CaCu$_{4}$Sb$_{2}$ (#166) by r²SCAN+SOC → density of states within about 0.2 eV of the Fermi level 0.249 states/eV per atom
BaPdZnGa (Cm) by r²SCAN+SOC → density of states within about 0.4 eV of the Fermi level 0.568 states/eV per atom
Pb$_{2}$ZnSnTe$_{4}$ (#160) by PET-MAD-S 1.6 (machine-learned potential) → formation energy -0.4 eV per atom
Cu$_{2}$ZnHfS$_{4}$ (#121), (001) biaxial strain, ε = -0.8% by r²SCAN → energy relative to the unstrained cell 0.669 meV/atom, mean in-plane stress, positive in tension -0.682 GPa
La$_{2}$CaTiO$_{6}$ (#148) by HSE12s → computed band gap 5.3 eV
Lu$_{4}$PAsBi$_{2}$ (#10) by r²SCAN → mean distance from the Lu site to its 6 nearest neighbours 2.949 Å
BaSe$_{2}$S (#113), ε_[100] = -1%, uniaxial by HSE06 → lattice constant c 4.365 Å, density 4.845 g/cm³, mean distance to the nearest neighbour 2.502 Å, shortest distance from S to its first shell of neighbours 2.228 Å, longest distance from S to its first shell of neighbours 2.228 Å, mean transverse strain 0.369 %
CoPt$_{2}$Ni (#123) by HSE06 → formation energy -0.4 eV per atom
BS (#42) by HSE06+D3 → computed band gap 3.1 eV; vs experiment: BS (rhombohedral layered r-BS, R-3m): band gap = 3.1 eV (powder, 300 K, UV-visible absorption spectroscopy)
Sr$_{4}$SeS$_{3}$ (#65) by PBEsol → transverse speed of sound in a polycrystal 2.886 km/s, elastic Debye temperature 315.6 K
CdZn4Te5 (R3m) by r²SCAN (remark: without LO-TO splitting) → highest zone-center phonon 196 cm⁻¹
Al$_{4}$N$_{2}$PAs (#160) by PBEsol+D3(BJ) → density of states within about 0.2 eV of the Fermi level 0.092 states/eV per atom